DFT results

| Crystal | Space group | System | Functional | Result | lab value |
|---|---|---|---|---|---|
| cadmium chromium sulfide thiospinel | - | FM ordering | PBEsol | volume per atom 19 Å³ per atom | CdCr2S4 (Fd-3m): volume 19.05 Å³/atom (diffraction) |
| β-germanium(IV) nitride | P63/m | -3.6% biaxial strain parallel to (0001) | PET-OMAD-S (machine-learned potential) | energy relative to the unstrained structure 40.83 meV/atom; average in-plane stress (tensile positive) -14.98 GPa | - |